Simulation summary

MACE-MPA-0 (machine-learned potential) predicts that tetragonal Y2AgGa intermetallic (P4/mmm) has a formation energy of -0.5 eV per atom.
r2SCAN+SOC predicts that tetragonal SrLiSF (P4/nmm) has a formation energy of -2.8 eV per atom.
hybrid DFT (HSE06) predicts that hexagonal ruthenium germanide (Ru2Ge) (P-62m) (remark: doubtful: it includes the strain energy of another functional's geometry) has a formation energy of -0.1 eV per atom.
hybrid DFT (HSE06) gives monoclinic Al2B4AsP3Sb2 (Cm) a formation energy of -0.1 eV per atom.
DFT-LDA predicts that monoclinic MoAg intermetallic (P2_1/m) (remark: doubtful: it includes the strain energy of another functional's geometry) has a formation energy of 0.4 eV per atom.
BLYP gives monoclinic indium gallium aluminum antimonide (In3GaAlSb5) (Cm) a formation energy of -0.3 eV per atom.
DFT (r2SCAN) predicts that Ti3PtB4 (Pmmm) has a formation energy of -1.1 eV per atom.
DFT (PBEsol) predicts that rhombohedral calcium platinum fluoride (CaPtF) (R-3m) has a formation energy of -2.1 eV per atom.
DFT-LDA predicts that monoclinic Bi2Te2Se (P2_1/m) has a formation energy of -0.2 eV per atom. When Bi2Te2Se (R-3m) is measured, the formation enthalpy is -112 kJ/mol, or -0.232 eV/atom.
rMS-RPBEl predicts that trigonal TaPt2S3Se3 (P3m1) (remark: doubtful: it includes the strain energy of another functional's geometry) has a formation energy of -0.4 eV per atom.
optB86b-vdW predicts that tetragonal ordered Mg0.2Cd0.8S (I-4m2) has a formation energy of -0.9 eV per atom.
MACE-MPA-0 (machine-learned potential) predicts that rhombohedral SrCaPt3Zn intermetallic (R3m) has a formation energy of -0.8 eV per atom.
SevenNet-l3i5+D3(BJ) (machine-learned potential) gives rhombohedral potassium rubidium beryllium arsenide (K3RbBeAs2) (R3m) a formation energy of -0.4 eV per atom.
DFT (r2SCAN) predicts that Rb2AuBr (P4/mmm) has a formation energy of -1.2 eV per atom.
r2SCAN+SOC gives ScAuAg (I4mm) a formation energy of -0.6 eV per atom.
BEEF-vdW gives TiSiC2 (Pmn21) a formation energy of -0.1 eV per atom.
RPA@r2SCAN predicts that tetragonal ordered Sn0.5Si0.5P (I-42d) has a formation energy of 0.1 eV per atom.
DFT-LDA gives rhombohedral barium calcium silicide (BaCa2Si6) (R-3) a formation energy of -0.4 eV per atom.
WC gives cubic V2Pd intermetallic (Fd-3m) (remark: doubtful: it includes the strain energy of another functional's geometry) a formation energy of -0.1 eV per atom.
r2SCAN+D3(BJ) predicts that tetragonal sodium cesium niobium oxide (Na2CsNbO4) (I-42m) has a formation energy of -2.4 eV per atom.
RPA@PBEsol predicts that AlB2-type manganese diboride (remark: doubtful: it includes the strain energy of another functional's geometry) has a formation energy of -0.3 eV per atom. When it is measured, the formation enthalpy is -63.4 kJ/mol (at 298 K, by high-temperature solution calorimetry).
MACE-MPA-0 (machine-learned potential) predicts that tetragonal Ti2PdAg intermetallic (P4/mmm) has a formation energy of -0.2 eV per atom.
hybrid DFT (HSE06) predicts that tetragonal molybdenum niobium antimonide (Mo2NbSb) (P4_2/mmc) (remark: doubtful: it includes the strain energy of another functional's geometry) has a formation energy of -0.1 eV per atom.
DFT-LDA predicts that Cu2Ga2Se3S (C2) has a formation energy of -0.5 eV per atom.
DFT-LDA gives wolframite-type indium vanadate (P2/c) a formation energy of -2.4 eV per atom.
optPBE-vdW gives rhombohedral KHI2 (R-3m) a formation energy of -0.9 eV per atom.
PBEsol+D3 predicts that Ba3GeO (Pm-3m) has a formation energy of -1.4 eV per atom.
AM05 predicts that tetragonal YPd6Ga intermetallic (P4/mmm) has a formation energy of -0.7 eV per atom.
hybrid DFT (HSE06) predicts that orthorhombic barium magnesium sulfide (BaMgS2) (Cmcm) has a formation energy of -1.9 eV per atom.
r2SCAN+D3(BJ) predicts that triclinic AlSb3Nb4O16 (P1) (remark: doubtful: it includes the strain energy of another functional's geometry) has a formation energy of -2.4 eV per atom.
DFT (PBEsol) gives LiRhSe2 (R3m) a formation energy of -0.7 eV per atom.
DFT (PBEsol) predicts that LaYNb4Ru6 (I4/mmm) has a formation energy of -0.2 eV per atom.